Computed values

According to PBE0, rock salt tin telluride (remark: doubtful: the run may have ended in a false, metastable or unconverged electronic or spin state) has a calculated band gap of 0.51 eV. As measured, it has a band gap of 0.3 eV (NaCl type).

At the PBE+D3(BJ) level, MoReS3Te (P3m1) shows a lattice constant a of 3.173 Å, a lattice constant c of 12.66 Å, a density of 7.607 g/cm³ and a mean distance to the nearest neighbour of 2.453 Å.

According to WC, In2GaSb3 (P3m1) has a density of states within about 0.2 eV of the Fermi level of 0.039 states/eV per atom.

According to PET-MAD-S 1.6 (machine-learned potential), molybdenum trioxide (Pna2₁, #33) (+2.25% shear strain between [001] and [010]) has an energy relative to the unstrained cell of 1.191 meV/atom and a shear stress of 1.236 GPa.

According to LAK, ZrTiWSi6 (P2) (+1.5% biaxial strain in the (001) plane) has a calculated band gap of 0.00 eV.

At the HSEsol level, a sheet of V2S3Se (+2% biaxial strain in its plane) (remark: doubtful: this k-mesh is coarse for a metal) shows an electron affinity of 5.85 eV.

At the PET-OMAD-S (machine-learned potential) level, In3P2As (Cm) (Cm order with 50% unlike pairs) shows a formation energy of -0.20 eV per atom.

At the PBEsol level, Sn2GeSiO8 (C2/m) shows a hole mass (harmonic mean over directions) of 1.360 m_e.

According to PBE, Re1 S3 Se1 W1 (P3m1, #156) (remark: doubtful: it includes the strain energy of another functional's geometry) has a formation energy of -0.46 eV per atom.

According to PBEsol, NiV2O6 (P-1) (-1% uniaxial strain along [001]) has a net magnetic moment of 0.22 μB per atom.

At the PBEsol level, GeCSe4 (C2/m) (at 1.5 GPa) shows a longest distance from Se to its first shell of neighbours of 2.598 Å and a change in volume of -10.17 %.

At the PBEsol level, La1 Nb1 O8 Ta1 Y1 (P2, #3) (+0.75% biaxial strain in the (001) plane) shows a mean electron effective mass of 2.45 electron masses.

At the MACE-MPA-0 (machine-learned potential) level, Al4 As1 P1 Sb2 (I4̄, #82) shows a formation energy of -0.33 eV per atom.

According to rSCAN, N3 V2 Zr1 (I4/mmm, #139) (on the lattice of ZrTi2N3) has a density of states within about 0.2 eV of the Fermi level of 0.664 states/eV per atom.

According to WC, Cs2 Cu1 I6 Sc1 (Fm3̄m, #225) has a mean electron effective mass of 0.49 electron masses.

At the PBE level, Mn3Al (Fm-3m) (remark: not the ground state) shows a bulk modulus of 175 GPa.

At the MACE-MPA-0 (machine-learned potential) level, Bi1 Ni1 Sc1 (F4̄3m, #216) (on the lattice of ScNiSb) shows a lowest optical phonon at the zone centre (negative if imaginary) of 191.5 cm⁻¹.

At the SevenNet-l3i5 (machine-learned potential) level, Cs3NbO8 (I-42m) shows an elastic constant C44 of 5.48 GPa.

At the r2SCAN+rVV10 level, O6 Sb2 W1 (Aea2, #41) (remark: doubtful: it includes the strain energy of another functional's geometry) shows a formation energy of -1.89 eV per atom.

At the PBE+D3(BJ) level, Bi1 Sb3 Se1 Te5 (Cm, #8) (-4.5% biaxial strain in the (100) plane) shows a volume of 29.7 Å³ per atom.

According to HSE06@PBE, Al1 Ga2 Sb3 (I4̄m2, #119) has a calculated band gap of 1.02 eV.

According to PBE0, Al1 N2 Sc1 (P4/mmm, #123) (at 9 GPa) has a calculated band gap of 2.48 eV.

According to GFN1-xTB (tight binding), Ag2 Br1 Cl1 (R3̄m, #166) (+3% biaxial strain in the (0001) plane) has a volume of 23.4 Å³ per atom.

At the PBEsol level, Ag1 Te3 (R3m, #160) shows a volume of 26.8 Å³ per atom. When it is measured, the volume is 28.44 Å³/atom (diffraction).